HSE06 run on La2Co3Ge (R-3m) (remark: without LO-TO splitting) finished: maximum zone-center phonon frequency (no LO-TO splitting) = 257 cm-1
PET-OMAD-S (machine-learned potential) run on YTaN2 (R-3m) (remark: without LO-TO splitting) finished: maximum zone-center phonon frequency (no LO-TO splitting) = 543 cm-1
PET-OMat-S (machine-learned potential) run on Pt3Cu2 (R-3m), at 16 GPa (remark: without LO-TO splitting) finished: maximum zone-center phonon frequency (no LO-TO splitting) = 278 cm-1
PBEsol run on spinel cadmium aluminum oxide, under +4.5% shear between [110] and [001] (remark: without LO-TO splitting) finished: maximum zone-center phonon frequency (no LO-TO splitting) = 760 cm-1
r2SCAN run on MnSiO3 (R-3), +1.6% biaxial strain in the (0001) plane, other dimensions held (remark: without LO-TO splitting) finished: maximum zone-center phonon frequency (no LO-TO splitting) = 768 cm-1
PBEsol run on PbSWO6 (P3) (remark: without LO-TO splitting) finished: maximum zone-center phonon frequency (no LO-TO splitting) = 968 cm-1
BEEF-vdW run on SrWF6 (P312) (remark: without LO-TO splitting) finished: maximum zone-center phonon frequency (no LO-TO splitting) = 591 cm-1
PBEsol run on Heusler MnRu2Sn (remark: not the ground state; without LO-TO splitting) finished: maximum zone-center phonon frequency (no LO-TO splitting) = 227 cm-1
PBEsol run on Zr5Ni3 (P4/mmm) (remark: without LO-TO splitting) finished: maximum zone-center phonon frequency (no LO-TO splitting) = 204 cm-1
r2SCAN run on Na2TaNb5O16 (P1) (remark: without LO-TO splitting) finished: maximum zone-center phonon frequency (no LO-TO splitting) = 898 cm-1
PBEsol run on Cu3TaSe2Te2 (Cmm2) (remark: without LO-TO splitting) finished: maximum zone-center phonon frequency (no LO-TO splitting) = 273 cm-1
MACE-MPA-0+D3(BJ) (machine-learned potential) run on Cs2Bi2O5 (P1) (remark: without LO-TO splitting) finished: maximum zone-center phonon frequency (no LO-TO splitting) = 542 cm-1
PBEsol run on Mg3ZrRh4 (R-3m) (remark: without LO-TO splitting) finished: maximum zone-center phonon frequency (no LO-TO splitting) = 315 cm-1
HSE06 run on RbTaF3 (Pm-3m), (001) biaxial strain, ε = -1.5% (remark: without LO-TO splitting) finished: maximum zone-center phonon frequency (no LO-TO splitting) = 458 cm-1
PBEsol run on BaAl2AgSi (I4mm) (remark: without LO-TO splitting) finished: maximum zone-center phonon frequency (no LO-TO splitting) = 318 cm-1
LDA run on Sc4Sb3Se (Pm-3m) (remark: without LO-TO splitting) finished: maximum zone-center phonon frequency (no LO-TO splitting) = 252 cm-1
r2SCAN+D3(BJ) run on HfZrTiTeSe5 (P1) (remark: without LO-TO splitting) finished: maximum zone-center phonon frequency (no LO-TO splitting) = 256 cm-1
r2SCAN run on hexagonal molybdenum monophosphide, under +2.25% shear between [11-20] and [1-100] (remark: without LO-TO splitting) finished: maximum zone-center phonon frequency (no LO-TO splitting) = 410 cm-1; vs lab value: unstrained MoP (P-6m2): highest zone-centre phonon 409 cm⁻¹ (single crystal, Raman at room temperature)
HSE06 run on Y2CuGa (Fm-3m) (remark: without LO-TO splitting) finished: maximum zone-center phonon frequency (no LO-TO splitting) = 163 cm-1
PBEsol run on SrAg2PbCl6 (R-3), uniaxial [1-100] strain of -0.75% (remark: without LO-TO splitting) finished: maximum zone-center phonon frequency (no LO-TO splitting) = 227 cm-1
r2SCAN run on Hf2Nb5 (R-3m) (remark: without LO-TO splitting) finished: maximum zone-center phonon frequency (no LO-TO splitting) = 189 cm-1
r2SCAN run on KBr2 (C2/m), (100) biaxial strain, ε = +3% (remark: without LO-TO splitting) finished: maximum zone-center phonon frequency (no LO-TO splitting) = 199 cm-1
r2SCAN run on ZrV4Mo (F-43m) (remark: without LO-TO splitting) finished: maximum zone-center phonon frequency (no LO-TO splitting) = 332 cm-1
PBEsol run on Mg6AlSn (P4/mmm) (remark: without LO-TO splitting) finished: maximum zone-center phonon frequency (no LO-TO splitting) = 259 cm-1